With BLYP, we obtain for Cs3CrO8 [No. 121] a largest spin moment on one atom of 0.969 μB.
With PBEsol+DMFT, we obtain for TiRhAgSn [F-43m] a largest lasting moment of a d shell in the paramagnet of 0.147 μB, a largest instantaneous moment of a d shell of 1.631 μB and a mass enhancement of the quasiparticles of 1.193.
With PBEsol, we obtain for Rh3Ni3Ru2Al8 [No. 99] a density of states within about 0.4 eV of the Fermi level of 0.309 states/eV per atom, a shear modulus (Hill average) of 106.9 GPa, a Young's modulus (Hill average) of 272.1 GPa, an energy relative to the P4/mmm order with 50% unlike pairs of -7.425 meV/atom, a Poisson's ratio (Hill average) of 0.273 and a longitudinal speed of sound in a polycrystal of 6.789 km/s.
With rVV10, we obtain for C3H5AuClN [No. 11] an energy of formation of -0.16 eV/atom.
Calculations on ZrSnS4 [No. 44] with r²SCAN+rVV10 yield a calculated band gap of 1.26 eV.
With HSE06, we obtain for KAuSe2 [No. 127] a calculated smallest direct gap of 1.954 eV.
With LDA, we obtain for stannite-type silver zinc tin sulfide (remark: doubtful: it includes the strain energy of another functional's geometry) an energy of formation of -0.42 eV/atom.
In the lab, NbO2 (I41/a) shows an electron mass of 13 m_e. With optPBE-vdW, we obtain for alpha-niobium dioxide a mean electron mass of 3.44 m_e.
Experiment gives ZnSe (F-43m) a band gap of 2.58 eV (298 K). With TASK, we obtain for zinc selenide [No. 164] a calculated smallest direct gap of 2.762 eV.
Experimentally, unstrained Fe2O3 (R-3c) has a volume of 10.06 Å³/atom (diffraction). Calculations on Rh2O3(II)-type Fe2O3 [Pbcn] (-1.5% biaxial strain in the (100) plane) with PBEsol (remark: doubtful) yield a volume of 8.0 Å³/atom.
Calculations on V2PtNi3 [No. 123] with r²SCAN yield a lowest optical phonon at the zone centre (negative if imaginary) of 82.41 cm⁻¹.
Calculations on Fe4Co4N [I4/mmm] (+3.6% shear strain between [110] and [001]) with r²SCAN yield a density of states within about 0.2 eV of the Fermi level of 0.482 states/eV per atom, a spin polarisation near the Fermi level of -40.04 % and a largest spin moment on one atom of 2.842 μB.
With WC, we obtain for Li2GeTe3 [No. 8] (chemically ordered, Cm) (remark: doubtful: it includes the strain energy of another functional's geometry) an energy of formation of -0.44 eV/atom.
Calculations on Cu2SiSe3 [No. 8] (56% unlike-species pairs, Cm ordering) with PET-OMAD-S (machine-learned potential) yield a volume of 20.3 Å³/atom.
With LDA (VWN), we obtain for FeCoSn [No. 194] a calculated band gap of 0.00 eV.
Calculations on silicon tetrachloride [No. 15] with HSE06+BSE yield a binding energy of the lowest direct exciton of 2.458 eV, an energy of the lowest bright exciton of 5.668 eV, an onset of strong absorption (10 per μm) of 5.534 eV, a reflectance at 589 nm of 6.666 % and a refractive index at 589 nm of 1.696.
Calculations on a 2D form of tantalum disulfide with MS2 yield a density of states within about 0.2 eV of the Fermi level of 0.509 states/eV per atom.
Measurements on C12H8O2S (C2/c) at ambient pressure find a volume of 10.61 Å³/atom (173 K, diffraction). With HSE06+D3, we obtain for C12H8O2S [No. 15] (under 0.5 GPa) a volume of 10.1 Å³/atom.
Calculations on krypton [No. 225] (under biaxial strain of +3% in the (111) plane) with MACE-MPA-0+D3(BJ) (machine-learned potential) yield a volume of 48.1 Å³/atom.
With WC, we obtain for Sr5Bi2OSe [No. 123] an energy of formation of -1.74 eV/atom.
With LDA, we obtain for Rh3Co [No. 221] (remark: doubtful) a volume of 12.5 Å³/atom.
Calculations on PdNi4Cu4In3 [No. 156] (under 3 GPa) with LDA yield a calculated band gap of 0.00 eV.
With SevenNet-l3i5 (machine-learned potential), we obtain for In5Ga2P6As [R3m] a lowest optical phonon at the zone centre (negative if imaginary) of 34.07 cm⁻¹.
Calculations on SnClI [Pnma] (-1% uniaxial strain along [010]) with rev-vdW-DF2 yield a volume of 31.1 Å³/atom.
With r²SCAN, we obtain for cubic hafnium(IV) nitride (-2.4% uniaxial deformation along [111]) a mean electron mass of 0.42 m_e.
Calculations on CaAu4P2 [No. 166] with SOGGA yield an energy of formation of -0.27 eV/atom.
Calculations on CaMnIrGe2 [No. 119] with LDA (remark: without LO-TO splitting) yield a top optical phonon of 271 cm-1.
With MACE-MPA-0 (machine-learned potential), we obtain for Fe4Pt3Pd [Pmmm] a lowest optical phonon at the zone centre (negative if imaginary) of 78.82 cm⁻¹.
Calculations on Ba2SrCl6 [No. 189] with vdW-DF3-opt2 yield an energy of formation of -2.82 eV/atom.
Calculations on neptunium monosulfide [No. 225] (under biaxial strain of +2.4% in the (001) plane) with PBEsol yield a net moment of 1.96 μB/atom.
With r²SCAN, we obtain for TaMoNiAl [No. 216] a bulk modulus of 196 GPa.
Calculations on Sr2CaSe3 [Cmcm] with PBEsol yield a hole mass (harmonic mean over directions) of 0.334 m_e.